DFT results

HfZrO4 in I41/a
functional: SevenNet-0 (machine-learned potential)
atomic volume: 12 Å³ per atom

La4 Mg1 O1 S6 in #186, neutral V_S (3-fold site), 24-atom cell, from the pure elements
functional: DFT-PBE
defect formation enthalpy ΔH_f: 4.0 eV

S1 Se1 Zn2 in #160
functional: DFT-PBEsol
atomic volume: 21 Å³ per atom

LaAgSb2 in P4/nmm, (100) surface, 4.4 Å film
functional: DFT-PBEsol
mean nearest-neighbour distance: 2.908 angstrom
slab thickness between the outermost nuclei: 3.872 angstrom
min. internuclear distance: 2.756 angstrom

Heusler TiCo2Sn in Fm-3m
functional: DFT-PBEsol
DOS within ~0.4 eV of E_F: 0.555 states/eV per atom
spin polarization near E_F: 1.32 %
maximum atom-resolved spin moment: 1.015 μ_B
lab value: ordered moment = 1.03 μB (for Co, Moment per Co)

Hf1 S2 Se2 Zr1 in #156, Cl_S (next to 3 Hf), 1 in 8
functional: PET-OMat-S (machine-learned potential)
remark: doubtful: it includes the strain energy of another functional's geometry
energy of substitution: -0.3 eV

Ni1 Sn1 Ti1 in #119, Ir_Ni, under +0.75% of biaxial strain in the (001) plane, 1 in 8
functional: DFT-PBE
energy of substitution: 0.0 eV

CdS in P63mc, (10-10) surface, 3.6 Å film
functional: WC
E_vac − E_VBM: 5.8 eV
lab value: CdS (phase not stated): ionisation energy = 7.26 eV (photothreshold)